Benchmark for Ti8Se3 (C2/m)

Volume. Calculations give 16.58 Å³/atom with r²SCAN. Experiment gives 16.65 Å³/atom (diffraction).